First-principles data

Formula & Symmetry & System & Functional & Remark & Result & experiment \\
\hline
BaTiS$_{3}$ & Pm$\bar{3}$m & - & MACE-MPA-0 (machine-learned potential) & - & average volume per atom 22 A^3/atom & BaTiS3 (P63/mmc): volume 22.92 Å³/atom (diffraction) \\
PdNiGeSi & Pmn2$_{1}$ & - & MACE-MPA-0 (machine-learned potential) & without LO-TO splitting & highest phonon wavenumber at q = 0 (without LO–TO splitting) 307 cm^-1 & - \\
Li9Ge4 & P63/mmc & - & GGA-PBE & - & average volume per atom 16 A^3/atom & Li9Ge4 (Cmcm): volume 16.61 Å³/atom (diffraction) \\
HfO2 & - & (001) film, about 10 Å thick, with Se for the outermost O & GGA-PBEsol & - & conduction band minimum below the vacuum level 4.4 eV & - \\
WSeTe & P6$_{3}$mc & nanosheet, layer count 1 & rev-vdW-DF2 & - & avg. NN distance r$_{NN}$ 2.614 Å; vertical distance between the top and bottom atoms 3.510 Å; cell parameter a 3.415 Å & - \\
zircon-type LuVO4 & I41/amd & (110) surface, 10.0 Å film & r²SCAN & - & surface energy γ 1.0 J m⁻² & - \\
MoGeSi(010) surface & P2$_{1}$/m & 5.1 Å slab & GGA-PBE & - & surface energy γ 1.9 J m⁻² & - \\
Ca$_{2}$Au$_{2}$Pb(100) surface & P4/mbm & 7.8 Å slab & LDA & - & surface energy γ 1.0 J m⁻² & - \\